Within LDA, a (100) slab of MgAg2GeS4 in I-4 (11.3 Å thick film) is found to have a VBM depth below vacuum of 6.3 eV.
Ca2MgNi2 in P4/mbm was studied in SCAN+rVV10, where its average DOS within approximately ±0.4 eV of the Fermi level equals 0.633 states/eV per atom.
Within r2SCAN, Sc3IrRhCu in C2/m is found to have a mass per unit volume of 8.134 g/cm3, a mean nearest-neighbour distance of 2.784 Å, an a-axis lattice constant of 9.190 Å, a unit-cell parameter b of 6.355 Å, a c-axis lattice parameter of 7.275 Å and a conventional unit cell angle β of 108.4 degrees.
A (001) film of LiCaAs (about 8 Å thick, with Sr for the outermost Ca) was studied in HSE06, where its theoretical VBM–CBM gap equals 0.8 eV.
Mg3In in P6_3/mmc was studied in PBEsol, where its formation enthalpy equals -0.1 eV atom⁻¹.
Within r2SCAN, the (101) surface of Ba5Ag in P4/mmm (8.1 Å film) is found to have a surface energy of 0.4 J/m².
A Pb dopant on a Sc site (site 2 of 2) in YSc4In2N7 in C2/m (site fraction 1/8) was studied in PBEsol (remark: doubtful: the moment doesn't fit the electron count, so bands are partly filled on this k-mesh), where its total spin magnetic moment of the cell equals 0.875 μB and its maximum local spin moment equals 0.155 μB.
A neutral Pb interstitial in Cs2PbSn2Te4 in C2/m (27-atom supercell) was studied in HSE06, where its theoretical widest gap in the density of states around EF equals 0.879 eV and its theoretical ε(lowest unoccupied) − ε(highest occupied) equals 0.879 eV.
Neutral antisite Mo on the S sublattice (site 5 of 8) in TaWMo2S8 in Pm (24-atom cell, μi = μi(pure element)) was studied in rVV10, where its defect formation energy equals 4.7 eV.
A (110) slab of ThRhSb in F-43m (9.4 Å thick film) was studied in MACE-MPA-0 (machine-learned potential), where its surface energy equals 1.1 J/m².
Within HSE06, neutral antisite Pb on the Th sublattice in Rb2ThPbS4 in P2/m (32-atom cell, μi = μi(pure element)) (remark: doubtful: it includes the strain energy of another functional's geometry) is found to have a defect formation energy of 7.3 eV.
Within HSE06, a (10-11) slab of Nb7Ir6 in R-3m (8.9 Å thick film) is found to have an average DOS within approximately ±0.2 eV of the Fermi level of 0.727 states/eV per atom.
Within PBEsol, Nb2SbO7F in Cmmm is found to have a hole conductivity effective mass (directional harmonic mean) of 2.193 m_e.
Within r2SCAN+D4, a (100) slab of tetragonal CsAgCl2 (12.4 Å thick film) is found to have an electron affinity χ of 2.6 eV.
An isolated sheet of PbCdBr2I2 in C2/m (1-layer slab) was studied in HSE06+D3(BJ) (remark: doubtful), where its hole conductivity effective mass (directional harmonic mean) equals 0.805 m_e.
Zr3PtRhPdAlIn2 in Pm was studied in MACE-MPA-0 (machine-learned potential) (remark: doubtful: the cell and its end members may not have kept one structure), where its Zr3Rh2PdAlIn2–Zr3Pt2PdAlIn2 mixing energy (Amm2 endmembers as reference) equals -2.493 meV atom⁻¹.
Ba2YFe3O8 in P4/mmm was studied in HISS (remark: not the ground state), where its average DOS within approximately ±0.4 eV of the Fermi level equals 0.002 states/eV per atom and its maximum local spin moment equals 4.216 μB. Measurements on it find an ordered moment of 3.8 μB (for Fe, 10 K, neutron diffraction).
A (11-20) slab of BaSrAg2Zn2 in P-3m1 (9.2 Å thick film) was studied in PET-OMAD-S (machine-learned potential), where its surface energy equals 0.6 J/m².
The neutral Ti vacancy (site 2 of 4) in Ti4V2C3N3 in P4mm (48-atom cell, μi = μi(pure element)) was studied in HSE06 (remark: doubtful: it includes the strain energy of another functional's geometry), where its defect formation energy equals 6.8 eV.
Within r2SCAN+SOC, InPd4BiSb2 in Imm2 is found to have an average DOS within approximately ±0.4 eV of the Fermi level of 0.449 states/eV per atom.
Within rSCAN, neutral interstitial H in alpha-cristobalite germanium oxide (24-atom supercell) is found to have a theoretical widest gap in the density of states around EF of 3.668 eV and a theoretical ε(lowest unoccupied) − ε(highest occupied) of 0.000 eV. Measurements on undoped GeO2 (rutile, P42/mnm) find a band gap of 4.68 eV (10 K, optical absorption).
Within BEEF-vdW, Ru2Ni2Cu in I4/mmm is found to have an average DOS within approximately ±0.2 eV of the Fermi level of 0.911 states/eV per atom.
SrAgCrSe3 in P2_1/m was studied in TASK, where its theoretical ε(lowest unoccupied) − ε(highest occupied) equals 0.141 eV.
Within rVV10, the neutral Pu vacancy in plutonium triiodide in Cmcm (24-atom supercell) is found to have a total spin magnetic moment of the cell of 22.21 μB and a maximum local spin moment of 4.838 μB.
Within HSE06, a P dopant on an Al site in rhombohedral perovskite BiAlO3 (7.14% P substitution) is found to have a theoretical widest gap in the density of states around EF of 3.916 eV and a theoretical ε(lowest unoccupied) − ε(highest occupied) of 0.000 eV.
An As dopant on a Te site (site 2 of 2) in ordered ZnSe0.5Te0.5 in Pmm2 (16.7% As substitution) was studied in r2SCAN, where its a-axis lattice constant equals 4.082 Å, its unit-cell parameter b equals 12.45 Å, its c-axis lattice parameter equals 5.891 Å, its mean distance between the dopant and its 4 nearest neighbours equals 2.410 Å and its relative variation of the volume per atom equals -2.310 %.
A neutral Pd interstitial in Y4Pd3Cu in Pmm2 (32-atom cell, μi = μi(pure element)) was studied in r2SCAN, where its defect formation energy equals -0.2 eV.
CrSeI in P2_1/m was studied in TM (remark: doubtful), where its electron effective mass equals 1.43 m_e.
Within PET-OMat-S (machine-learned potential), neutral antisite La on the Ga sublattice (5-fold site) in LaRhGa3 in I4mm (25-atom cell, μi = μi(pure element)) is found to have a defect formation energy of 1.2 eV.
Within PBEsol, the neutral Co vacancy (next to 3 Co and 7 Zn) in CaCo5Zn7 in C2 (26-atom cell, μi = μi(pure element)) is found to have a defect formation energy of 1.3 eV.
A N dopant on an O site (next to 1 Cr, 2 Ni and 1 Zn) in ZnCrNiO4 in Imma (site fraction 1/16) was studied in r2SCAN+rVV10 (remark: doubtful: it includes the strain energy of another functional's geometry), where its substitution energy E_sub equals 3.3 eV.
A (110) thin film of Ti4AgZn (~8 Å thick) was studied in HSEsol, where its theoretical VBM–CBM gap equals 0.0 eV.